{"formula": "CO2 phase I", "xc": "r2SCAN+rVV10", "V/N [Å^3/atom]": 13.4, "experiment": "volume 14.82 Å³/atom (150 K, diffraction)"}
{"formula": "BaIn2Ge2As2", "sg": "R-3m", "xc": "r2SCAN+rVV10", "V/N [Å^3/atom]": 27.8}
{"formula": "NiAs2S4", "sg": "P21/m", "xc": "r2SCAN+rVV10", "crystallographic density Dx [g cm⁻³]": 3.73, "energy relative to competing phases [meV atom⁻¹]": 38, "E_coh per atom [eV/atom]": 3.59}
{"formula": "Ti8Si", "sg": "Fmmm", "xc": "r2SCAN meta-GGA", "crystallographic density Dx [g cm⁻³]": 4.49, "energy relative to competing phases [meV atom⁻¹]": 42, "E_coh per atom [eV/atom]": 4.88, "density of states at the Fermi energy [per eV per atom]": 0.66}
{"formula": "Li4Mn8Fe3AlO16", "sg": "P-4m2", "xc": "HSE06 hybrid DFT", "formation energy from the elements [eV/atom]": -2.02}
{"formula": "CsCl-type CsI", "sg": "Pm-3m", "xc": "r2SCAN meta-GGA", "V/N [Å^3/atom]": 49.0, "experiment": "volume 47.62 Å³/atom (diffraction)"}
{"formula": "SrCaMoTe4", "sg": "P2/m", "xc": "r2SCAN+rVV10", "energy relative to competing phases [meV atom⁻¹]": 58, "E_coh per atom [eV/atom]": 4.09}
{"formula": "Ni2W2O9", "sg": "Cmc21", "xc": "r2SCAN+U", "maximum on-site magnetic moment [Bohr magnetons]": 1.86, "magnetisation μ0M [T]": 0.00, "energy gain of the FM state over the most stable alternative spin configuration [meV per magnetic atom]": -87}
{"formula": "As2Te3", "sg": "P63", "case": "(10-10) face", "xc": "r2SCAN+D4", "surface energy γ [J/m²]": 0.27}
{"formula": "SnSb2O7", "sg": "Pnma", "xc": "r2SCAN+rVV10", "formation energy from the elements [eV/atom]": -1.62}
{"formula": "Ti2NbO5", "sg": "P-1", "xc": "r2SCAN+U", "crystallographic density Dx [g cm⁻³]": 4.72, "energy relative to competing phases [meV atom⁻¹]": 82}
{"formula": "rock-salt FeN", "xc": "r2SCAN meta-GGA", "net magnetization [μB per atom]": 0.00}
{"formula": "zinc-blende LiF", "sg": "F-43m", "xc": "r2SCAN+rVV10", "net magnetization [μB per atom]": 0.00}
{"formula": "Fe2Pd3", "sg": "Cmcm", "xc": "r2SCAN with spin-orbit coupling, self-consistent", "magnetic anisotropy constant K (r²SCAN, self-consistent) [MJ/m³]": 0.68, "self-consistent r2SCAN magnetic anisotropy energy per magnetic atom [meV]": 0.151}
{"formula": "Ta2PtSn3", "sg": "P-4m2", "xc": "r2SCAN meta-GGA", "crystallographic density Dx [g cm⁻³]": 12.22, "energy relative to competing phases [meV atom⁻¹]": 408, "E_coh per atom [eV/atom]": 5.11, "density of states at the Fermi energy [per eV per atom]": 0.79}
{"formula": "ScRuMoO6", "sg": "P-421m", "xc": "r2SCAN meta-GGA", "net magnetization [μB per atom]": 0.00}